compound  symmetry  case  method  calculated E_gap [eV]  experiment
SnSiO₄  Cmmm  (0 1 0) slab, 9.8-Å-thick slab  PBEsol+D3(BJ)  1.2  -
fluorite-type ScH₂  -  (1 1 0) slab, 10.0-Å-thick slab  DFT-r2SCAN  0.0  -
β-BaZn₂P₂  -  (1 0 0) slab, 5.9-Å-thick slab  DFT-r2SCAN  0.3  -
3R-WS2  R3m  sheet, 1 layer  rev-vdW-DF2  1.9  WS2 (R3m): optical gap = 2.0 eV (nanostructure, 1 layer, 295 K, photoluminescence)
CsAgCl₂  Cmcm  (0 0 1) slab, 8.7-Å-thick slab  HSE06@PBE  4.2  CsAgCl2 (Cmcm): optical gap = 4.38 eV (powder, indirect, microcrystals grown with NaCl additive (Na/Ag = 0.5), Tauc plot)
In₂AlAs₃  I-4m2  (1 0 0) slab, 10.5-Å-thick slab  DFT-PBEsol  0.7  -
MoS₃  P4/ncc  -  DFT (LDA)  0.8  -
InAlO₃  R3c  (11-20) slab, 7.7-Å-thick slab  DFT-PBEsol  1.8  -
PbCaZrTiO₆  I-4  -  DFT-r2SCAN  2.9  -
Sc₅GaN₆  C2/m  -  WC  0.3  -
FeCoNi  Imm2  (0 1 0) slab, 8.8-Å-thick slab  DFT-PBE  0.0  -
WMoS4  P-6m2  -  PBE0@PBE  1.9  WMoS4 (alloy, P63/mmc): band gap = 1.4 eV (photoluminescence at ambient conditions)
Sb₂Se₃  Pnma  nanosheet, 4-layer  DFT-HSE06  1.2  bulk Sb2Se3 (Pnma): band gap = 1.2 eV (300 K)
Sr₂PdZnSi₆  Cm  (0 1 0) slab, 4.4-Å-thick slab  WC  0.0  -
GaAlN₂  Pmn2₁  -  HSE06@PBE  4.0  -
Ge₄Si  C2/m  (0 0 1) slab, H-capped slab of thickness 8.5 Å  HSE06@PBE  2.0  bulk Ge0.8Si0.2 (alloy, Fd-3m): band gap = 0.86 eV (single crystal)
Ga3Al2AsSb4  Cm  (010) surface, 6.4 Å film  SCAN  0.0  -
PtGe₂  Pnnm  (0 1 0) slab, 6.2-Å-thick slab  DFT-PBEsol  0.0  bulk PtGe2 (Pnnm): band gap = 0 eV (metallic, no gap)
PbSe  Cmcm  nanosheet, 1L  DFT (LDA)  1.2  bulk PbSe (Fm-3m): band gap = 0.28 eV (300 K)
SnSiGeO6  P1  -  HSE06@PBE  4.6  -
Cs₂Ge₂Cl₃Br₃  Cm  -  GW (G₀W₀@PBE)  0.8  -
t-BaSnF₄  -  -  r2SCAN+rVV10  3.8  -
pilsenite (Bi₄Te₃)  R-3m  (11-20) slab, 6.7-Å-thick slab  DFT-PBE  0.0  -
Pd₂Au₃  C2/m  (1 0 0) slab, 4.0-Å-thick slab  rev-vdW-DF2  0.0  -